Computed values

ordered Cd$_{0.5}$Mg$_{0.5}$Se (P3m1)
functional: MACE-MPA-0 (machine-learned potential)
V/N: 28.7 Å³ per atom

simple cubic Bi
functional: PBE
V/N: 35.5 Å³ per atom
expt.: Bi (R-3m): volume 35.38 Å³/atom (diffraction)

ordered Cd$_{0.25}$Mg$_{0.75}$S (P3m1)
functional: PET-MAD-S 1.6 (machine-learned potential)
remark: without LO-TO splitting
highest optical phonon frequency at Γ: 394 cm⁻¹

ordered AlP$_{0.5}$As$_{0.5}$ (R3m), biaxially strained by +3% in the (0001) plane, cell otherwise fixed
functional: MACE-MPA-0 (machine-learned potential)
strain energy per atom: 25.08 meV/atom
⟨σ$_{∥}$⟩ (tension positive): 5.715 GPa

ZnN$_{2}$O$_{6}$ (Pa$\bar{3}$), under uniaxial strain of +3% in the [111] direction, other dimensions fixed
functional: PBEsol
electron effective mass m*: 5.85 mₑ

ordered ZnS$_{0.5}$Se$_{0.5}$ (P3m1), -1% (0001) biaxial strain
functional: PBE
theoretical min. direct gap: 1.408 eV

Cd6STe5 (P-4m2)
functional: r2SCAN
direction-averaged hole mass m$_{h}$ (harmonic mean): 0.228 mₑ

ordered Mg$_{0.25}$Zn$_{0.75}$S$_{0.5}$Se$_{0.5}$ (P3m1)
functional: PBEsol
a-axis length: 3.937 Å
cell length c: 12.88 Å
density: 4.252 g/cc
avg. NN distance r$_{NN}$: 2.385 Å

AuMnP (P$\bar{6}$2m)
functional: MACE-MPA-0 (machine-learned potential)
lowest ω$_{opt}$(Γ) (< 0 if imaginary): -55.83 cm⁻¹

CaZnAsI (R3m)
functional: PET-MAD-S 1.6+D3(BJ) (machine-learned potential)
remark: doubtful: it relaxed to a cell whose proportions differ from the given one's by over 8%
ΔH$_{f}$: -1.17 eV atom⁻¹

ordered W$_{0.5}$Mo$_{0.5}$S$_{0.5}$Se$_{1.5}$ (Cm), biaxially strained by -2.4% in the (100) plane, cell otherwise fixed
functional: PET-OMat-S+D3(BJ) (machine-learned potential)
strain energy per atom: 17.12 meV/atom
⟨σ$_{∥}$⟩ (tension positive): -6.212 GPa

CaMgGe (F$\bar{4}$3m)
functional: PBE+D3
ΔH$_{f}$: -0.55 eV atom⁻¹

Pb$_{2}$TiVS$_{6}$ (Pmm2), +1.6% (001) biaxial strain
functional: LDA
theoretical bandgap energy: 0.00 eV

ordered HfSSe$_{0.5}$Te$_{0.5}$ (P3m1)
functional: PET-OMAD-S (machine-learned potential)
remark: doubtful: it includes the strain energy of another functional's geometry
ΔH$_{f}$: -1.19 eV atom⁻¹

BeGeN$_{2}$ (P$\bar{6}$m2)
functional: PBE+D3(BJ)
V/N: 10.5 Å³ per atom

InGa$_{5}$N$_{6}$ (R3)
functional: GLLB-SC
electron effective mass m*: 0.15 mₑ